First-principles data

PdF2 (Im-3m) / DFT-r2SCAN / calculated smallest direct gap 0.31 eV
α-CsSb (P212121) / DFT-HSE06 / calculated smallest direct gap 1.09 eV [experiment: band gap 0.8 eV]
NiTeO3·H2O (Cc) / r²SCAN+U / calculated smallest direct gap 3.36 eV
F₇HSr₂ (P-3m1, No. 164) / DFT-HSE06 / calculated smallest direct gap 4.17 eV
Cl₃KrY (Pm-3m, No. 221) / DFT-HSE06 / calculated smallest direct gap 5.54 eV
IIrTe (P-3, No. 147) / DFT-HSE06 / calculated smallest direct gap 1.22 eV
zinc telluride / DFT-HSE06 / calculated smallest direct gap 2.32 eV [experiment: band gap 2.2 eV (sphalerite)]
Cl₇MoV₂ (C2/m, No. 12) / r²SCAN+U+rVV10 / calculated smallest direct gap 1.93 eV
AgAuF6 (I41/acd) / DFT-HSE06 / calculated smallest direct gap 1.56 eV / calculated band gap including spin-orbit coupling 1.54 eV
F₃RbSn (Pmn2₁, No. 31) / DFT-HSE06 / calculated smallest direct gap 4.65 eV
BaF₈Tl₂ (C2/m, No. 12) / DFT-HSE06 / calculated smallest direct gap 4.21 eV
CuGaI₄ (P-42c, No. 112) / DFT-HSE06 / calculated smallest direct gap 2.04 eV
Cd2HfTiO6 (R3) / DFT-PBE / calculated smallest direct gap 3.03 eV
1T-germanium diiodide / DFT-HSE06 / calculated smallest direct gap 2.61 eV [experiment: band gap 2.59 eV (optical measurement)]
AlMgPSe (Pmn2₁, No. 31) / r²SCANh / calculated smallest direct gap 3.12 eV
AuLiSe (Cmme, No. 67) / DFT-HSE06 / calculated smallest direct gap 2.65 eV
samarium oxychloride (P4/nmm, No. 129) / DFT-HSE06 (remark: 4f levels left out) / calculated smallest direct gap 6.16 eV
Bi₂CdSe₄ (C2/m, No. 12) / DFT-HSE06 / calculated smallest direct gap 1.66 eV
MnSb2Te4 (R-3m) / r²SCAN+rVV10 / calculated smallest direct gap 0.59 eV
ordered InAs₀.₂₅P₀.₇₅ (Amm2, No. 38) / DFT-HSE06 / calculated smallest direct gap 1.11 eV
Ag3Ni2F7 (Immm) / r²SCAN+U / calculated smallest direct gap 1.82 eV
BiF₇Ga₂O (Imm2, No. 44) / DFT-HSE06 / calculated smallest direct gap 6.01 eV / ρ_calc 5.22 g/cm3 / energy relative to competing phases 45 meV per atom
Be₂O₅Sr₃ (P2₁/c, No. 14) / DFT-HSE06 / calculated smallest direct gap 5.43 eV / ρ_calc 4.27 g/cm3 / energy relative to competing phases -2 meV per atom
Br₇Nb₃S (P3m1, No. 156) / HSE06+D3 / calculated smallest direct gap 1.62 eV / ρ_calc 5.50 g/cm3 / energy relative to competing phases -49 meV per atom
CrNiO₈Pr₂Sr₂ (Amm2, No. 38) / r²SCAN+U (remark: 4f levels left out) / calculated smallest direct gap 0.80 eV
Fe₃GeO₁₂Sm₄ (P-1, No. 2) / DFT-HSE06 (remark: 4f levels left out) / calculated smallest direct gap 1.97 eV
BiFO₂Pb (P4/nmm, No. 129) / optB86b-vdW / calculated smallest direct gap 1.58 eV
RbAuBr3Cl (C2) / r²SCAN+rVV10 / calculated smallest direct gap 1.73 eV
cesium hexafluorobismuthate (Fm-3m, No. 225) / DFT-HSE06 / calculated smallest direct gap 5.80 eV
Al₃MgN₅Ti (R3m, No. 160) / DFT-HSE06 / calculated smallest direct gap 2.84 eV / ρ_calc 3.64 g/cm3 / energy relative to competing phases 58 meV per atom
strontium nickelate (P6₃22, No. 182), nonmagnetic calculation / DFT-r2SCAN / calculated smallest direct gap 2.00 eV
CaCdO₂ (Pmmn, No. 59) / DFT-HSE06 / calculated smallest direct gap 3.67 eV / ρ_calc 5.74 g/cm3 / energy relative to competing phases 1 meV per atom [experiment: Cd0.5Ca0.5O (alloy, Fm-3m): optical gap 2.83 eV]